Simulation summary

Crystal  Space group  Case  experiment  Method  Remark  Result
SiSn  P63mc  +1% biaxial strain in the (0001) plane  -  WC  -  cell volume per atom 27.8 A^3/atom
tetragonal Cr₃Fe₇Ni₂Pd₂  P4mm  -  -  SevenNet-0 (machine-learned potential)  -  bulk modulus B_0 165 GPa
monoclinic Pd₈Si₂Bi  C2/m  -  -  SevenNet-0 (machine-learned potential)  doubtful: it relaxed to a cell whose proportions differ from the given one's by over 8%; without LO-TO splitting  highest-frequency Γ mode without LO–TO splitting 307 cm-1
tetragonal LaVGeN  P4/nmm  -  -  DFT (r2SCAN)  -  density of electronic states g(E) within roughly 0.2 eV on either side of the Fermi level 0.431 states/eV per atom
La4Ni3O8  I4/mmm  at 8 GPa  La4Ni3O8 (I4/mmm) at ambient pressure: volume 13.72 Å³/atom (diffraction)  DFT (PBEsol)  -  cell volume per atom 12.6 A^3/atom
TaTiS2Se2  -  sheet  -  DFT (LDA)  -  density of electronic states g(E) within roughly 0.2 eV on either side of the Fermi level 0.794 states/eV per atom; largest local magnetic moment (spin contribution) 0.000 μB
tetragonal Fe₆CoSi₇  P4/mmm  -  -  DFT (PBEsol)  -  bulk modulus B_0 251 GPa
La3LuNi4Sn2  Amm2  -  -  hybrid DFT (HSE06)  doubtful: it includes the strain energy of another functional's geometry  ΔE_f -0.58 eV per atom
rhombohedral Zn₂Hg₂SSe₃  R3m  -  -  PET-MAD-S 1.6 (machine-learned potential)  -  ΔE_f -0.54 eV per atom
rhombohedral SrAlB₂O₆  R3̄  P = 8 GPa  -  r2SCAN+rVV10  -  calculated energy band gap 0.00 eV
tetragonal CrPt₃  I4/mmm  AFM ↑↓↑↓  CrPt3 (Pm-3m): ordered moment 2.22 μB (for Cr, 300 K, ordered alloy)  DFT (PBEsol)  -  density of electronic states g(E) within roughly 0.4 eV on either side of the Fermi level 1.040 states/eV per atom; largest local magnetic moment (spin contribution) 2.414 μB; magnetic energy difference ΔE vs. the FM-start calculation -92.74 meV per Cr atom
monoclinic C₆H₁₆I₂N₂Pd  C2/c  P = 4 GPa  -  rVV10  doubtful: the cell isn't fully relaxed  m_e* 1.00 mₑ
orthorhombic UAs₂  Pnma  -  UAs2 (tetragonal, P4/nmm): ordered moment 1.6 μB (for U, neutron diffraction)  PBEsol+SOC  -  density of electronic states g(E) within roughly 0.4 eV on either side of the Fermi level 1.657 states/eV per atom; largest local magnetic moment (spin contribution) 1.486 μB; magnitude of the largest atomic orbital magnetic moment 1.821 μB
MgZnHg4Te6  Cm  -  -  hybrid DFT (HSE06)  -  calculated minimum direct energy gap 0.740 eV
monoclinic W₂VS₃Se₃  Cm  -  -  DFT (r2SCAN)  -  density of electronic states g(E) within roughly 0.2 eV on either side of the Fermi level 0.368 states/eV per atom
tetragonal W₅Rh  P4/mmm  -  -  DFT (PBEsol)  -  calculated energy band gap 0.00 eV
orthorhombic Rh₆CoPt  Cmmm  -  -  MACE-MPA-0 (machine-learned potential)  -  Hill-averaged shear modulus G_H 133.5 GPa; Hill Young's modulus E_H 343.4 GPa; Poisson's ratio ν_H in the Hill approximation 0.286; speed of sound (longitudinal, polycrystalline) 5.885 km/s; aggregate shear-wave velocity V_S 3.222 km/s; Θ_D (elastic) 443.1 K
Cu2HgO3  C2/m  -  -  DFT (PBEsol)  -  density of electronic states g(E) within roughly 0.4 eV on either side of the Fermi level 0.556 states/eV per atom
RhCu7  P-6m2  -  -  PET-OMat-S (machine-learned potential)  -  Hill-averaged shear modulus G_H 26.09 GPa; Hill Young's modulus E_H 73.35 GPa; C11 195.4 GPa; C12 137.6 GPa; C13 62.90 GPa; C33 252.8 GPa
Cs8AgAuBr6  Immm  -  -  DFT (PBEsol)  -  cell volume per atom 47.1 A^3/atom
1T-PtS₂  -  [112̄0]–[0001] shear strain: +6.75%  -  HSE06+D3  -  m_e* 0.31 mₑ
cubic PtIn₄  Im3̄m  -  -  PBEsol+SOC  doubtful  density of electronic states g(E) within roughly 0.2 eV on either side of the Fermi level 0.570 states/eV per atom
tetragonal HfFe₆Ir  P4/mmm  -  -  DFT (PBEsol)  -  ΔE_f -0.05 eV per atom
trigonal Sr₃Li₂Zn₂Sb₄  P3̄m1  -  -  SOGGA  -  C11 87.33 GPa; C12 21.38 GPa; C13 25.29 GPa; C33 57.47 GPa; C44 0.58 GPa